Calculated properties

We ran r2SCAN meta-GGA on the sodium magnesium tin selenide Na2MgSnSe4 (space group I-4) (under an applied pressure of 1 GPa) and found that its lowest optical-branch frequency at the BZ center (negative for an imaginary mode) is 56.88 cm⁻¹, its ⟨ε_∞⟩ is 4.666, its mean long-wavelength refractive index is 2.160 and its birefringence n_∥ − n_⊥ relative to the optic axis is -0.017.
We ran r2SCAN+SOC on Tl2MgGeS4 (space group I-42m) and found that its formation energy per atom is -0.76 eV per atom.
We ran PET-OMat-S (machine-learned potential) on Li2TlBiBr6 (space group R-3) and found that its formation energy per atom is -1.24 eV per atom.
When HfAuAl (space group F-43m) is calculated with PBEsol0, the computed direct band gap is 1.765 eV.
When Ca3AlGa2Si2NbO14 (space group C2) (under uniaxial strain of +1% in the [100] direction) is calculated with DFT (PBEsol), the volume per atom is 12.1 Å3/atom.
When Cr3Al (space group Pm-3n) (on the lattice of Cr3Si) is calculated with DFT (PBEsol), the near-Fermi-level density of states (DOS, window half-width ≈ 0.2 eV) is 0.647 states/eV per atom and the highest spin magnetic moment among all atomic sites is 0.000 μ_B.
We ran DD-RSH-CAM on SrRhO6I (space group P312) and found that its computed bandgap energy is 4.88 eV.
We ran HSE06 hybrid DFT on Cr4N (space group Cmmm) and found that its volume per atom is 10.1 Å3/atom.
When ordered Cd0.25Zn0.75O (space group R-3m) is calculated with r2SCAN meta-GGA, the G_VRH is 64.17 GPa, the Young's modulus (Voigt–Reuss–Hill average) is 172.0 GPa, the elastic stiffness c11 is 267.5 GPa, the elastic stiffness c12 is 141.6 GPa and the elastic stiffness c13 is 125.4 GPa.
When 2H-YCuO2 (space group P63/mmc) is calculated with PBEsol+U, the volume per atom is 15.2 Å3/atom.
When BaCuInSi2 (space group I-4m2) (on the lattice of BaCuAlSi2) is calculated with vdW-DF3-opt1, the near-Fermi-level density of states (DOS, window half-width ≈ 0.2 eV) is 0.204 states/eV per atom.
When BN (space group F-43m) is calculated with DFT (PBEsol) (remark: without LO-TO splitting), the highest phonon wavenumber at q = 0 (without LO–TO splitting) is 1047 cm⁻¹. Measurements on it find a highest zone-centre phonon of 1056 cm⁻¹ (zinc blende (cubic), Raman scattering).
When the scandium tin oxide Sc6Sn2O (space group P-3m1) is calculated with DFT (PBEsol), the formation energy per atom is -1.15 eV per atom.
When intermetallic VCu3Zn2 (space group P4/mmm) is calculated with DFT (PBEsol), the volume per atom is 12.2 Å3/atom.
When BeCd2ZnTe4 (space group R3m) is calculated with r2SCAN meta-GGA, the volume per atom is 30.3 Å3/atom.
When K2CaPbBr6 (space group R3) is calculated with HSE06 hybrid DFT, the ρ_calc is 3.587 g/cm³, the mean nearest-neighbour distance is 3.001 Å, the unit cell dimension a is 7.974 Å, the lattice parameter c is 20.30 Å and the mean K-site bond distance (CN = 6) is 3.355 Å.
We ran HSE06 hybrid DFT on intermetallic Zr2AgCu (space group P4mm) and found that its formation energy per atom is -0.12 eV per atom.
We ran LAK on intermetallic MgAgZn (space group P-6m2) and found that its formation energy per atom is -0.04 eV per atom.
When LiIBr2 (space group C2/m) is calculated with PET-OMat-S (machine-learned potential), the volume per atom is 32.5 Å3/atom.
When AlB2-type BaGa2 (space group P6/mmm) is calculated with DFT (PBEsol), the ρ(300 K) is 123.8 μΩ-cm.
We ran DFT (PBEsol) on Na2CaGeCl6 (space group R3) (-2.25% biaxial strain in the (0001) plane) and found that its computed bandgap energy is 3.91 eV.
When HfZrSe3Te (space group P3m1) ((0001)-plane biaxial strain: -1%) is calculated with LDA+SOC, the computed bandgap energy is 0.00 eV.
When the tin silicide SnSi5 (space group C2/m) is calculated with GFN1-xTB (tight binding), the lowest optical-branch frequency at the BZ center (negative for an imaginary mode) is 46.86 cm⁻¹.
When the titanium zinc indium nitride Ti4ZnInN2 (space group P-6m2) is calculated with DFT (PBEsol), the volume per atom is 13.4 Å3/atom.
We ran r2SCAN+D3(BJ) on In2Ga3P2As3 (space group Imm2) (remark: doubtful: it includes the strain energy of another functional's geometry) and found that its formation energy per atom is -0.40 eV per atom.
When the magnesium tantalum oxide Mg2TaO3 (space group P-3m1) is calculated with r2SCAN meta-GGA, the volume per atom is 9.7 Å3/atom.
We ran r2SCAN meta-GGA on η-AuSn4 (space group Ccce) (-0.8% uniaxial strain along [001]) and found that its volume per atom is 25.4 Å3/atom. As measured, unstrained AuSn4 (Aea2) has a volume of 24.84 Å³/atom (diffraction).
We ran evGW@r2SCAN on In2BiSbS6 (space group Pmn21) (+0.75% biaxial strain in the (100) plane) and found that its computed bandgap energy is 2.61 eV.
When ordered Nb2In0.5Ga0.5 (space group C2/m) is calculated with r2SCAN meta-GGA, the formation energy per atom is -0.12 eV per atom.
We ran HISS on PbGeSi3 (space group R3m) (using the SnGeSi3 cell parameters) and found that its near-Fermi-level density of states (DOS, window half-width ≈ 0.2 eV) is 0.081 states/eV per atom.
We ran DFT (PBEsol) on intermetallic Ti4RuCu (space group P4/mmm) and found that its near-Fermi-level density of states (DOS, window half-width ≈ 0.2 eV) is 0.804 states/eV per atom, its G_VRH is 74.62 GPa, its Young's modulus (Voigt–Reuss–Hill average) is 192.6 GPa, its elastic stiffness c11 is 284.6 GPa, its elastic stiffness c12 is 88.71 GPa and its elastic stiffness c13 is 113.9 GPa.
When the barium iridium palladium oxide BaIrPdO6 (space group P312) ((0001)-plane biaxial strain: -2.4%) is calculated with r2SCAN+SOC, the magnetization M is 0.30 μB/atom.